First-principles data

When Sr2PdPt3Ge4 in P-4m2, No. 115 is calculated with r²SCAN, the calculated band gap in the presence of spin-orbit coupling is 0.00 eV. We ran HSE on HfNiSi in Pnma, No. 62 and found that its calculated band gap in the presence of spin-orbit coupling is 0.00 eV. When Ba2Au3Zn in Fmmm, No. 69 is calculated with r²SCAN, the calculated band gap in the presence of spin-orbit coupling is 0.00 eV. When Na3HgF6 in R3, No. 146 is calculated with r²SCAN, the calculated band gap in the presence of spin-orbit coupling is 0.00 eV. We ran HSE on La4SiTeS2 in P2/m, No. 10 and found that its calculated band gap in the presence of spin-orbit coupling is 0.00 eV. We ran r²SCAN on K3Hg4F12 in Im-3, No. 204 and found that its calculated band gap in the presence of spin-orbit coupling is 0.00 eV. When HgVS2 in Pmc21 is calculated with r²SCAN, the calculated band gap in the presence of spin-orbit coupling is 0.00 eV. We ran r²SCAN+rVV10 on YAuBi2 in P4/nmm and found that its calculated band gap in the presence of spin-orbit coupling is 0.00 eV. We ran r²SCAN on HfTaCo2 in Cmcm, No. 63 and found that its calculated band gap in the presence of spin-orbit coupling is 0.00 eV. We ran HSE on LaPbH in Cmcm and found that its calculated band gap in the presence of spin-orbit coupling is 0.00 eV. We ran HSE on tungsten diphosphide (WP2) in Cmc21, No. 36 and found that its calculated band gap in the presence of spin-orbit coupling is 0.00 eV. As measured, WP2 (Cmc21) has a band gap of 0 eV (a metal, no gap). We ran r²SCAN on V6AuGa in C2/m, No. 12 and found that its calculated band gap in the presence of spin-orbit coupling is 0.00 eV.